Calculated properties

In3GaPSb3 in R3m
functional: DFT (PBEsol)
ΔH_f: -0.1 eV per atom

RbLi5Bi2 in P3m1
functional: DFT (PBEsol)
bulk modulus B_0: 17 GPa

BaInZn2Ge in Imm2
functional: DFT (PBEsol)
isotropic aggregate V_P: 3.871 km/s
v_t (polycrystal): 2.284 km/s
elastic Debye temperature θ_D: 266.2 K

Fe2CoPtNi2 in P4mm
functional: r2SCAN+rVV10
density of states within about 0.2 eV of the Fermi energy: 0.766 states/eV per atom
spin polarization ratio near the Fermi energy: -61.93 %
maximum local spin moment: 3.033 Bohr magnetons

Cd3Sc3Bi3SeS2 in Cm
functional: SCAN
calculated band gap: 0.2 eV

YGe2TaO8 in I-4m2
functional: DFT (PBEsol)
frequency of the lowest Γ-point optical mode (negative values denote imaginary frequencies): 81.17 cm⁻¹
one-third of the trace of the high-frequency dielectric tensor: 4.521
long-wavelength refractive index n_∞ averaged over polarisation directions: 2.126
n_e − n_o: 0.146

Mg2TaN3 in C2/m
functional: AM05
calculated band gap: 1.1 eV

CsRb3Na4Se2Te2 in I4mm
functional: DFT-LDA
CBM effective mass: 0.21 mₑ

BaPb5Sr2Ta4O18 in P-6
functional: HSE06 hybrid DFT
calculated band gap: 3.6 eV

Al2NP in P-4m2, -2.4% uniaxial strain along [100]
functional: r2SCAN meta-GGA
remark: doubtful: the average over energy may be far from the value at the Fermi level itself, and can even change the other way
density of states within about 0.2 eV of the Fermi energy: 0.082 states/eV per atom

HfNbMo2N4 in P3m1
functional: r2SCAN meta-GGA
volume per atom: 11 Å^3/atom

Ca2SeTe in R-3m
functional: r2SCAN meta-GGA
volume per atom: 29 Å^3/atom

Ca3SbIBr2 in P4/mmm
functional: r2SCAN meta-GGA
CBM effective mass: 0.36 mₑ

Ba3HfTi2O9 in P-3m1
functional: HSE06 hybrid DFT
ΔH_f: -3.3 eV per atom

ScCu2 in P6/mmm
functional: r2SCAN meta-GGA
volume per atom: 15 Å^3/atom

YScC in P2/m, +2.4% uniaxial strain along [010]
functional: AM05
volume per atom: 20 Å^3/atom

NbPt4 in I4/m
functional: MACE-MPA-0 (machine-learned potential)
bulk modulus B_0: 253 GPa

K2Li4BiAs in Pmm2
functional: Hartree-Fock
volume per atom: 29 Å^3/atom

TmBi2O4Br in P4/mmm, +0.75% biaxial strain in the (001) plane
functional: r2SCAN meta-GGA
volume per atom: 17 Å^3/atom
experimental value: unstrained TmBi2O4Br (P4/mmm): volume = 16.95 Å³/atom (diffraction)

CdZn3Sn2O8 in R-3m
functional: DFT (PBEsol)
second-order elastic constant C33: 240.2 GPa
second-order elastic constant C44: 38.63 GPa
Poisson's ratio (Voigt–Reuss–Hill average): 0.375
isotropic aggregate V_P: 5.719 km/s
v_t (polycrystal): 2.554 km/s
elastic Debye temperature θ_D: 373.9 K

B2 PdAl in Pm-3m
functional: PET-MAD-S 1.6 (machine-learned potential)
remark: without LO-TO splitting
maximum zone-center phonon frequency (no LO-TO splitting): 238 cm⁻¹

ceria (CeO2), -1% biaxial strain in the (001) plane
functional: DFT (PBEsol)
remark: without LO-TO splitting
maximum zone-center phonon frequency (no LO-TO splitting): 452 cm⁻¹
experimental value: unstrained CeO2 (fluorite, Fm-3m): highest zone-centre phonon = 465 cm⁻¹

ScTiAl4 in F-43m, on the lattice of ScHfAl4
functional: DFT (PBEsol)
frequency of the lowest Γ-point optical mode (negative values denote imaginary frequencies): 131.6 cm⁻¹

CuScAl4O8 in R3m
functional: HSEsol
second-order elastic constant C33: 410.2 GPa
second-order elastic constant C44: 80.00 GPa
Poisson's ratio (Voigt–Reuss–Hill average): 0.296
isotropic aggregate V_P: 8.786 km/s
v_t (polycrystal): 4.732 km/s
elastic Debye temperature θ_D: 740.8 K